Simulation summary

BHS (Pnnm, No. 58) was studied in HSE06+D3, where its volume equals 11.3 Å³ per atom.

Li<sub>2</sub>MgB<sub>2</sub> (R-3m, No. 166) was studied in r2SCAN+rVV10, where its volume equals 13.5 Å³ per atom.

Within r²SCAN, HfTaN<sub>2</sub> (Pbcm, No. 57) is found to have a volume of 11.1 Å³ per atom.

Sc<sub>2</sub>B<sub>2</sub>S (P-6m2, No. 187) was studied in r²SCAN, where its volume equals 12.9 Å³ per atom.

spinel Ni<sub>2</sub>GeO<sub>4</sub> was studied in r2SCAN+U, where its volume equals 10.0 Å³ per atom.

Within HSE06, Sr3LaAl3O9 (R3c) is found to have a volume of 15.8 Å³ per atom.

Within r2SCAN+rVV10, PbAs2Po4 (C2/m) is found to have a volume of 33.1 Å³ per atom.

Fe<sub>13</sub>Ga<sub>3</sub> (Amm2, No. 38) was studied in r²SCAN, where its volume equals 12.1 Å³ per atom.

Within r²SCAN, Al2MoN4 (I-42d) is found to have a volume of 11.8 Å³ per atom.

Within r²SCAN, Ca<sub>2</sub>C<sub>3</sub> (I-43d, No. 220) is found to have a volume of 15.1 Å³ per atom.

As2O2S (P1) was studied in r2SCAN+rVV10, where its volume equals 20.6 Å³ per atom.

B<sub>8</sub>AsP (R3m, No. 160) was studied in r2SCAN+rVV10, where its volume equals 9.7 Å³ per atom.

Within r2SCAN+rVV10, AuAlO2 (R-3m) is found to have a volume of 11.0 Å³ per atom.

Within r²SCAN, ordered SiTe<sub>0.5</sub>S<sub>1.5</sub> (C2, No. 5) is found to have a volume of 25.8 Å³ per atom.

MgBi<sub>2</sub> (I4<sub>1</sub>22, No. 98) was studied in r2SCAN+rVV10, where its volume equals 32.9 Å³ per atom.

MgBe<sub>4</sub>Se<sub>5</sub> (I-4, No. 82) was studied in r2SCAN+rVV10, where its volume equals 18.6 Å³ per atom.

MgAlNOF<sub>6</sub> (Ima2, No. 46) was studied in r2SCAN+rVV10, where its volume equals 12.2 Å³ per atom.

Au<sub>5</sub>Zn<sub>4</sub>Al (P4/mmm, No. 123) was studied in r²SCAN, where its volume equals 15.7 Å³ per atom.

ordered CdZr<sub>0.125</sub>Ti<sub>0.875</sub>O<sub>3</sub> (R3, No. 146) was studied in r2SCANh, where its volume equals 11.4 Å³ per atom.

Rb<sub>2</sub>Sn<sub>2</sub>O<sub>3</sub> (I2<sub>1</sub>3, No. 199) was studied in r²SCAN, where its volume equals 23.2 Å³ per atom. As measured, Rb2Sn2O3 (R-3m) has a volume of 23.07 Å³/atom (diffraction).

YRuSi3 (I4mm) was studied in r²SCAN, where its volume equals 16.9 Å³ per atom.

Ba<sub>9</sub>Zr<sub>8</sub>SnO<sub>27</sub> (P-31m, No. 162) was studied in r²SCAN, where its volume equals 14.8 Å³ per atom.

Within r²SCAN, GeB4O8 (C2) is found to have a volume of 9.2 Å³ per atom.

Within r²SCAN, TiMo<sub>2</sub>C<sub>2</sub> (Cmcm, No. 63) is found to have a volume of 11.2 Å³ per atom.